{"compound": "Gd2BiO2", "space_group": "I4/mmm", "method": "PBEsol+SOC", "mean density of states in a window of roughly ±0.2 eV centred on E_F [states/eV per atom]": 0.153, "maximum local spin moment [Bohr magnetons]": 6.724, "maximum on-site orbital magnetic moment (absolute value) [Bohr magnetons]": 0.032}
{"compound": "Ni2B", "space_group": "No. 140", "system": "+2.4% uniaxial strain along [001]", "method": "DFT-PBEsol", "mean density of states in a window of roughly ±0.2 eV centred on E_F [states/eV per atom]": 0.585, "ΔE vs. the undeformed cell [meV per atom]": 4.289, "applied uniaxial stress (σ > 0 for tension) [GPa]": 6.782}
{"compound": "YPtAuAg", "space_group": "No. 119", "method": "DFT-HSE06", "mean density of states in a window of roughly ±0.2 eV centred on E_F [states/eV per atom]": 0.324, "Fermi-surface average of v_F [10⁵ m/s]": 6.597, "Voigt–Reuss–Hill shear modulus [GPa]": 38.28, "E_Hill [GPa]": 103.8, "elastic constant C11 [GPa]": 146.1, "elastic constant C12 [GPa]": 89.57}
{"compound": "MnCo2FeN", "space_group": "No. 123", "method": "PBEsol+SOC", "mean density of states in a window of roughly ±0.2 eV centred on E_F [states/eV per atom]": 0.985, "maximum local spin moment [Bohr magnetons]": 3.025, "maximum on-site orbital magnetic moment (absolute value) [Bohr magnetons]": 0.078}
{"compound": "Ta3NbC2", "space_group": "Pm", "method": "DFT-HSE06", "mean density of states in a window of roughly ±0.2 eV centred on E_F [states/eV per atom]": 0.217}
{"compound": "La2PtRhP2", "space_group": "No. 187", "method": "MS2", "mean density of states in a window of roughly ±0.2 eV centred on E_F [states/eV per atom]": 0.305}
{"compound": "V4GaGe", "space_group": "No. 123", "system": "-2% biaxial strain in the (001) plane", "method": "AM05", "mean density of states in a window of roughly ±0.2 eV centred on E_F [states/eV per atom]": 0.728, "ΔE vs. the undeformed cell [meV per atom]": 11.99, "mean in-plane stress σ_∥ (positive = tensile) [GPa]": -7.301}
{"compound": "Ta2NbB6", "space_group": "No. 191", "method": "mBEEF", "mean density of states in a window of roughly ±0.2 eV centred on E_F [states/eV per atom]": 0.305}
{"compound": "Mo2N", "space_group": "Pnnm", "method": "DFT-HSE06", "mean density of states in a window of roughly ±0.2 eV centred on E_F [states/eV per atom]": 0.510}
{"compound": "C15 TiCo2", "space_group": "No. 227", "system": "+1% biaxial strain in the (110) plane", "method": "MS-PBEl", "mean density of states in a window of roughly ±0.2 eV centred on E_F [states/eV per atom]": 1.375, "ΔE vs. the undeformed cell [meV per atom]": 2.865, "mean in-plane stress σ_∥ (positive = tensile) [GPa]": 4.097}
{"compound": "Ni3Si", "space_group": "No. 221", "system": "-1% uniaxial strain along [110]", "method": "HSE03", "mean density of states in a window of roughly ±0.2 eV centred on E_F [states/eV per atom]": 0.387, "Fermi-surface average of v_F [10⁵ m/s]": 1.929, "ΔE vs. the undeformed cell [meV per atom]": 0.967, "applied uniaxial stress (σ > 0 for tension) [GPa]": -3.100}
{"compound": "NbMo2", "space_group": "No. 69", "method": "DFT (LDA)", "mean density of states in a window of roughly ±0.2 eV centred on E_F [states/eV per atom]": 0.527, "Fermi-surface average of v_F [10⁵ m/s]": 8.227}
{"compound": "TiCu2Ga", "space_group": "No. 225", "method": "DFT-HSE06", "mean density of states in a window of roughly ±0.2 eV centred on E_F [states/eV per atom]": 0.322, "Fermi-surface average of v_F [10⁵ m/s]": 6.530}
{"compound": "Sr2TiRuO6", "space_group": "No. 87", "system": "at 5 GPa", "method": "TM", "mean density of states in a window of roughly ±0.2 eV centred on E_F [states/eV per atom]": 0.219, "electron spin polarization in an energy window around E_F [%]": -94.96, "maximum local spin moment [Bohr magnetons]": 1.366}
{"compound": "TiPS", "space_group": "No. 71", "method": "MS0", "mean density of states in a window of roughly ±0.2 eV centred on E_F [states/eV per atom]": 0.163}
{"compound": "Sr4AuGa", "space_group": "No. 123", "method": "DFT-PBEsol", "mean density of states in a window of roughly ±0.2 eV centred on E_F [states/eV per atom]": 0.904, "Voigt–Reuss–Hill shear modulus [GPa]": 13.20, "E_Hill [GPa]": 33.13, "elastic constant C11 [GPa]": 52.82, "elastic constant C12 [GPa]": 10.85, "elastic constant C13 [GPa]": 13.68}
{"compound": "CuAl5", "space_group": "No. 189", "method": "HISS", "mean density of states in a window of roughly ±0.2 eV centred on E_F [states/eV per atom]": 0.307}
{"compound": "Au5Sn", "space_group": "No. 5", "method": "MS-B86bl", "mean density of states in a window of roughly ±0.2 eV centred on E_F [states/eV per atom]": 0.272}
{"compound": "HfMoCN", "space_group": "No. 31", "method": "DFT-HSE06", "mean density of states in a window of roughly ±0.2 eV centred on E_F [states/eV per atom]": 0.428}
{"compound": "TiIrRhIn", "space_group": "No. 119", "system": "+0.5% biaxial strain in the (001) plane", "method": "DFT-PBEsol", "mean density of states in a window of roughly ±0.2 eV centred on E_F [states/eV per atom]": 0.301, "Fermi-surface average of v_F [10⁵ m/s]": 6.186, "ΔE vs. the undeformed cell [meV per atom]": 0.543, "mean in-plane stress σ_∥ (positive = tensile) [GPa]": 1.308}
{"compound": "WCo3Al2", "space_group": "No. 123", "system": "+0.75% biaxial strain in the (001) plane", "method": "DFT-HSE06", "mean density of states in a window of roughly ±0.2 eV centred on E_F [states/eV per atom]": 0.166, "ΔE vs. the undeformed cell [meV per atom]": 2.068, "mean in-plane stress σ_∥ (positive = tensile) [GPa]": 3.772}
{"compound": "Cu2PSe4", "space_group": "I-42m", "method": "r2SCAN+rVV10+SOC", "mean density of states in a window of roughly ±0.2 eV centred on E_F [states/eV per atom]": 0.784}
{"compound": "Pt4Pd3Si", "space_group": "No. 139", "system": "+1.12% shear strain between [110] and [001]", "method": "DFT-r2SCAN", "mean density of states in a window of roughly ±0.2 eV centred on E_F [states/eV per atom]": 0.959, "ΔE vs. the undeformed cell [meV per atom]": 0.445, "shear stress τ [GPa]": 0.879}
{"compound": "CuAl2-type FeGe2", "system": "+2.4% biaxial strain in the (110) plane, other dimensions held", "method": "DFT-PBEsol", "mean density of states in a window of roughly ±0.2 eV centred on E_F [states/eV per atom]": 0.524, "electron spin polarization in an energy window around E_F [%]": -19.25, "maximum local spin moment [Bohr magnetons]": 1.294, "ΔE vs. the undeformed cell [meV per atom]": 16.89, "mean in-plane stress σ_∥ (positive = tensile) [GPa]": 7.606, "observed": "unstrained FeGe2 (I4/mcm): ordered moment 1.2 μB (for Fe)"}
{"compound": "AgCu2AuSn2", "space_group": "No. 107", "system": "+1.8% shear strain between [110] and [001]", "method": "vdW-DF-cx", "mean density of states in a window of roughly ±0.2 eV centred on E_F [states/eV per atom]": 0.303, "ΔE vs. the undeformed cell [meV per atom]": 0.227, "shear stress τ [GPa]": 0.207}
{"compound": "Sc3As2S", "space_group": "No. 71", "method": "DFT (LDA)", "mean density of states in a window of roughly ±0.2 eV centred on E_F [states/eV per atom]": 0.293}
{"compound": "NbW", "space_group": "No. 65", "method": "AM05", "mean density of states in a window of roughly ±0.2 eV centred on E_F [states/eV per atom]": 0.624, "Fermi-surface average of v_F [10⁵ m/s]": 7.562, "ħω_p (directional average) [eV]": 8.181, "direction-averaged ρλ [10⁻¹⁶ Ω m²]": 6.724}
{"compound": "Ba3La", "space_group": "Cmmm", "system": "on the lattice of Ba3Sr", "method": "MS1", "mean density of states in a window of roughly ±0.2 eV centred on E_F [states/eV per atom]": 1.690, "Fermi-surface average of v_F [10⁵ m/s]": 1.974}
{"compound": "CrAsSiO", "space_group": "No. 129", "method": "MS-PBEl", "remark": "doubtful", "mean density of states in a window of roughly ±0.2 eV centred on E_F [states/eV per atom]": 0.190}
{"compound": "Ti2NbZn", "space_group": "No. 225", "method": "DFT-PBEsol", "mean density of states in a window of roughly ±0.2 eV centred on E_F [states/eV per atom]": 1.022, "Fermi-surface average of v_F [10⁵ m/s]": 2.868, "Voigt–Reuss–Hill shear modulus [GPa]": 39.70, "E_Hill [GPa]": 108.6, "elastic constant C11 [GPa]": 164.3, "elastic constant C12 [GPa]": 122.9}
{"compound": "TaRh2B4", "space_group": "Immm", "system": "-0.75% uniaxial strain along [001]", "method": "HISS", "mean density of states in a window of roughly ±0.2 eV centred on E_F [states/eV per atom]": 0.163, "ΔE vs. the undeformed cell [meV per atom]": 0.895, "applied uniaxial stress (σ > 0 for tension) [GPa]": -4.062}
{"compound": "Hf2N", "space_group": "No. 141", "system": "on the lattice of Ti2N", "method": "DFT-HSE06", "mean density of states in a window of roughly ±0.2 eV centred on E_F [states/eV per atom]": 0.282}